Simulation summary

Within MACE-MPA-0 (machine-learned potential), Hf₂Zr₂CN₃ (P3̄m1) (remark: without LO-TO splitting) is found to have a highest optical phonon frequency at Γ of 614 cm-1.
A neutral I vacancy in Y₃C₂I (P3̄m1) (24-atom host supercell) was studied in r²SCAN, where its mean radial displacement of the defect's first coordination shell (positive outward) equals -0.005 angstrom and its maximum host-atom displacement Δr_max equals 0.016 angstrom.
Si on the B site in calcite-type GaBO₃ (sublattice concentration 1/8) was studied in SevenNet-l3i5 (machine-learned potential), where its energy of substitution equals 1.4 eV.
A neutral O interstitial defect in Mn₃PtNi₂Sb₃ (P3m1) (36-atom cell, μ_i = μ_i(pure element)) was studied in GGA-PBEsol, where its E_form equals -0.1 eV.
ReSTe (F-43m) was studied in GGA-PBEsol, where its lattice parameter a equals 10.03 angstrom, its calculated density equals 9.104 g cm⁻³, its average nearest-neighbour interatomic distance equals 2.487 angstrom and its minimum atomic pair distance r_min equals 2.334 angstrom. In the lab, it shows a = 10.057 Å (diffraction).
Within GGA-PBEsol, Lu₃ScGa₂Al₂O₁₂ (R3) (remark: doubtful: it includes the strain energy of another functional's geometry) is found to have an alloy formation enthalpy from the R3 parent compounds Lu₂GaAlO₆ and Sc₂GaAlO₆ of 2.781 meV per atom.
Within LDA, a (100) film of InBi (≈12 Å thick, Bi → Sb substitution at the outermost Bi sites) is found to have a work function φ of 4.5 eV.
Within SevenNet-0 (machine-learned potential), a (112̄0)-oriented surface of nickeline (NiAs) (P6₃/mmc) (9.1-Å-thick slab) is found to have an E_surf of 0.8 J/m2.
Within GGA-PBEsol, Li₂TaNbO₆ (R3) is found to have a mean atomic volume of 11 A^3/atom.
Within LDA, Y2Sc5InN8 (C222) is found to have a heat of formation of -2.0 eV atom⁻¹.
Si8C7N (P-4m2) (far pair) was studied in PBEsol+D3 (remark: doubtful: it includes the strain energy of another functional's geometry), where its pair interaction energy (negative = attractive) equals 0.305 eV.
Within r²SCAN, Ga on the Al site in MgAlB₄ (Immm) (sublattice concentration 1/4) is found to have a lattice parameter a of 3.048 angstrom, a b lattice parameter of 5.256 angstrom, a cell length c of 6.710 angstrom, a ⟨d⟩ from the doped site to its 12 NNs of 2.450 angstrom and a change in cell volume per atom of 1.202 %.
As substituting for P (site 3 of 3) in a sheet of SiP (1 in 18) was studied in PBE0@PBE (remark: doubtful), where its ionization energy equals 6.5 eV.
Ta₃WC₄ (Pm3̄m) was studied in GGA-PBEsol, where its calculated density equals 14.95 g cm⁻³, its average nearest-neighbour interatomic distance equals 2.208 angstrom, its lattice parameter a equals 4.415 angstrom, its mean nearest-neighbour (NN) distance of tantalum for a coordination number of 6 equals 2.208 angstrom and its mean nearest-neighbour (NN) distance of tungsten for a coordination number of 6 equals 2.208 angstrom.
Within LDA, the (001) surface of KNaTe (Pnma) (18.5 Å film) is found to have an electron affinity of 2.0 eV.
Within LDA, a (110)-oriented CaH₂ surface (Fm3̄m) (5.7-Å-thick slab) is found to have an electron affinity of 2.2 eV.